When Cu2HfSn (P63/mmc) is calculated with r²SCAN, the average formation energy E_f for a vacancy set is 0.48 eV. When CuGeAsS (R3m) is calculated with the study of doping limits (r2SCAN, against HSE06's band edges), the EC − EF at the n-type doping limit is -0.476 eV and the p-type dopability limit above the valence band edge is -0.77 eV. When PbSnB₂O₆ (No. 148) is calculated with G0W0 with spin-orbit coupling, the theoretical band gap is 5.6 eV. When a (001) slab of Sc₂La₂Ge₂O (No. 139) is calculated with r2SCAN+rVV10, the surface formation energy is 0.9 J/m². We ran HSE on BiLaBa₂O₆ (No. 14) and found that its theoretical minimum direct band gap is 3.93 eV, its theoretical energy gap including spin-orbit interaction is 3.64 eV, its crystallographic density Dx is 7.07 g/cm³ and its decomposition energy ΔEd (compound minus competing phases) is -56 meV atom⁻¹. Experimentally, BiLaBa2O6 (C2/m) has a band gap of 1.6 eV (optical absorption). Experimentally, BiLaBa2O6 (monoclinic double perovskite, C2/m) has an optical gap of 1.77 eV (powder, diffuse reflectance). We ran r²SCAN on a (112̄6) slab of Ba₂PbAs₂O₈ (No. 166) and found that its surface formation energy is 0.6 J/m². When a (001) slab of tetragonal strontium tungsten oxide is calculated with r²SCAN, the E_ads(H₂O) on a metal or metalloid ion is -0.81 eV, the E_ads(CO) on a metal or metalloid ion is -0.29 eV and the E_ads(CO) − E_ads(H₂O) on a metal or metalloid ion is 0.53 eV. We ran r2SCAN+U on MnCu₇Lu₂₄O₄₈ (No. 2) (remark: the magnetic order is undecided) and found that its maximum local magnetic moment is 3.25 μ_B, its magnetic polarization J is 0.05 T and its energy gain of the FM state over the most stable alternative spin configuration is 0.0 meV per magnetic atom. When a (112̄8) slab of CuYCaAs₂ (No. 186) is calculated with r²SCAN, the surface formation energy is 1.1 J/m². When AlNaSe₂ (No. 122) is calculated with r2SCAN+rVV10, the donor level depth EC − ED (hydrogenic model) is 65.8 meV, the effective donor Bohr radius aD is 14.6 Å and the ε_static (point-charge screening) is 7.6. We ran r²SCAN on Sm₅Si₃C (No. 193) and found that its mean atomic volume is 24 Å³/atom. We ran r2SCAN+rVV10 on CrTa₂ (No. 136) and found that its theoretical band gap is 0.0 eV. When In₆Ni₃Ce (No. 59) is calculated with r²SCAN, the theoretical band gap is 0.0 eV. When Sr₄NaB₃N₆ (No. 229) is calculated with r²SCAN, the theoretical band gap is 2.5 eV. When SnAuYb (No. 187) is calculated with r2SCAN+rVV10, the bulk elastic modulus is 78 GPa. We ran r²SCAN on Rh5Si3 (Pbam) and found that its mean atomic volume is 13 Å³/atom.